Computed values

r2SCAN run on Nb3Co2Si [No. 227] finished: computed band gap E_g = 0.0 eV
r2SCAN run on tetragonal YSi2, (112) slab finished: surface energy γ = 0.7 J/m2
r2SCAN run on KTi4N5 [R-3m] finished: computed band gap E_g = 0.0 eV
r2SCAN+U run on MgFeGe2O6 [No. 15] finished: shear modulus of elasticity = 64 GPa, modulus of elasticity = 165 GPa
r2SCAN run on ZnCr2Se4 [Fd-3m] finished: mass density = 5.51 g/cm³, energy above the convex hull of competing phases = -30 meV/atom, E_coh per atom = 3.52 eV per atom [experiment: density 5.49 g/cm³ (spinel, pycnometric)]
PBEsol+DMFT at 600 K with a fixed double counting, paramagnetic run on Zr4MoC4 [I4/m] finished: PM-state E_gap (DMFT) = 0.0 eV, effective mass enhancement from dynamical mean-field theory = 1.07, linear specific-heat coefficient γ (DMFT, per f.u.) = 9.7 mJ/(mol K²), largest instantaneous local magnetic moment along one axis from DMFT = 1.76 Bohr magnetons, maximum single-axis long-lived local moment of the paramagnetic phase from DMFT = 0.17 Bohr magnetons
r2SCAN run on PrMnRhSi2 [No. 119] (remark: 4f moments left out) finished: maximum local moment m_max = 3.39 Bohr magnetons, net magnetization = 0.00 T, absolute value of the spin polarization at E_F = 0.00 %, ferromagnetic stabilization energy relative to the lowest competing magnetic order = -72 meV per magnetic atom
r2SCAN run on HfGe [No. 62] finished: mass density = 11.49 g/cm³, energy above the convex hull of competing phases = 2 meV/atom, E_coh per atom = 5.81 eV per atom, DOS(E_F) = 0.17 per eV per atom
r2SCAN run on ScGa [No. 63] finished: mean atomic volume = 20 Å³ per atom [experiment: volume 19.98 Å³/atom (diffraction)]
r2SCAN+U run on K2Ni3F8 [No. 14] (remark: the magnetic order is undecided) finished: net magnetization = 0.5 μ_B/atom
r2SCAN+rVV10 run on Li2ZnSnTe4 [I-4] finished: bulk modulus = 29 GPa
r2SCAN run on ZrMn6GaGe5 [No. 187] finished: bulk modulus = 141 GPa
diffusion Monte Carlo on cohesion (with LDA's fixed nodes) run on MgSiAsP [No. 24] finished: E_coh (DMC) = 3.58 eV per atom
PBEsol run on YNiBC [No. 129], (001) slab, spin-restricted finished: work function = 3.2 eV
r2SCAN+rVV10 run on Ag2CdGeTe2Se2 [No. 5] finished: ΔE_f = -0.2 eV per atom
r2SCAN run on Ti3V2Ge3 [P63/mcm] finished: bulk modulus = 145 GPa